[GFN1-xTB (tight binding)] spinel ZnGa2O4 [Fd-3m], -1% uniaxial strain along [111]: volume = 11.6 Å³/atom
[PET-OMAD-S (machine-learned potential)] SiGe [I212121]: volume = 21.2 Å³/atom
[r²SCAN+D3(BJ)] trigonal GeGaAsTe [P3m1] (remark: doubtful: the gap is so narrow that the bands may be inverted): mean electron effective mass = 0.21 m_e
[r²SCAN+D3(BJ)-ATM] trigonal Cd₃Be₃S₂Se₄ [P3m1]: calculated smallest direct gap = 1.583 eV
[PET-MAD-S 1.6+D3(BJ) (machine-learned potential)] monoclinic Zn₃Sb₆Se₂S [Cm]: formation energy = -0.33 eV/atom
[DFT-PBEsol] YZnAs [P-6m2]: formation energy = -0.79 eV/atom
[HISS] 2H-AgAlO₂, ε_[0001] = +3%, uniaxial: calculated smallest direct gap = 4.321 eV
[DFT-r2SCAN] orthorhombic Cs₂KRbAu₄Se₄ [Imm2], ε_[100] = +1%, uniaxial: lattice constant a = 7.064 Å, lattice constant b = 13.75 Å, lattice constant c = 8.608 Å, density = 5.933 g/cm³, mean distance to the nearest neighbour = 2.799 Å, shortest distance from Se to its first shell of neighbours = 2.432 Å
[DFT-HSE06] rhombohedral magnesium cadmium zinc oxide (MgCd₂Zn₂O₅) [R3m], biaxial ε∥ = -1%, (101̄0) plane: lowest optical phonon at the zone centre (negative if imaginary) = 35.05 cm⁻¹
[DFT-r2SCAN] rhombohedral CsRbK₂ZnSb₂ [R3m] (remark: without LO-TO splitting): highest zone-center phonon frequency = 285 cm-1
[WC] Ca2Ir2AlSi [P4mm]: calculated band gap = 0.00 eV
[PET-OMAD-S (machine-learned potential)] tetragonal calcium silver arsenide (CaAgAs) [I4/mmm]: volume = 21.3 Å³/atom; vs expt.: CaAgAs (P-62m): volume 21.32 Å³/atom (diffraction)
[HISS] orthorhombic intermetallic NbMo₂ [Cmcm]: calculated band gap = 0.00 eV
[DFT-r2SCAN] monoclinic In₃Ga₃Sb₂P₄ [Cm], biaxial ε∥ = -1.6%, (001) plane: calculated smallest direct gap = 0.405 eV
[DFT-PBEsol] tetragonal KAg₂SbSe₄ [I4̄2m], biaxial ε∥ = +1%, (100) plane: volume = 28.3 Å³/atom
[DFT-HSE06] tetragonal intermetallic SrTiPd₂Al [I4̄m2]: formation energy = -0.59 eV/atom